| Formula | Space group | Case | Method | Remark | Result | observed |
|---|---|---|---|---|---|---|
| Zr4GaSi | P4/mcc | (101) surface, 8.3 Å film | r²SCAN+SOC | - | theoretical electronic band gap 0.00 eV | - |
| TiAu3Zn3(10-11) | R-3 | slab thickness = 11.0 Å | HSE06 hybrid DFT | - | magnetic moment 0.13 μB/atom | - |
| KErTe2 | R-3m | - | DFT (PBEsol) | - | magnetic moment 0.70 μB/atom | - |
| Sc3GaAl4N8 | Cm | neutral interstitial Sc, 32-atom cell, μ_i = μ_i(pure element) | r2SCAN meta-GGA | - | energy of formation 5.17 eV | - |
| Sc2TeSe | P63/mmc | (11-20) surface, 9.7 Å film | r2SCAN meta-GGA | - | work function φ 3.19 eV | - |
| AgIn3 | P-6m2 | - | SCAN+rVV10 | doubtful: it includes the strain energy of another functional's geometry | ΔH_f 0.06 eV per atom | - |
| MgNiO3(100) | Pnma | slab thickness = 10.2 Å | r²SCAN+rVV10 | - | theoretical smallest valence-to-conduction band gap at the same k-point 0.157 eV | - |
| SrCuSeF | P4/nmm | S-on-Se substitution, site fraction 1/8 | vdW-DF3-opt1 | - | theoretical widest DOS gap near the Fermi level E_F 1.364 eV; theoretical HOMO-LUMO gap 1.364 eV | SrCuSeF (P4/nmm): optical gap = 2.8 eV (at an unstated temperature, by optical transmission, on a film) |
| La2PtGa(100) | P21/m | slab thickness = 5.7 Å | MACE-MPA-0 (machine-learned potential) | - | surface formation energy 0.69 J/m^2 | - |
| CaCu4P2 | R-3m | Si substituting for P, 1 in 8 | HSEsol | - | density of states within about 0.4 eV of the Fermi energy 0.142 states/eV per atom | - |
| GaAlSSe2 | Cc | - | HSE06 hybrid DFT | - | theoretical smallest valence-to-conduction band gap at the same k-point 3.233 eV | - |
| NiTa2Se6 | - | P-on-Se substitution (site 2 of 3) in a sheet, site fraction 1/18 | r2SCAN meta-GGA | - | lattice parameter a 3.388 Å; b 18.53 Å; thickness excluding van der Waals radii 3.893 Å; avg. dopant–NN distance (3 neighbors) 2.423 Å; change in the in-plane area per atom -0.756 % | - |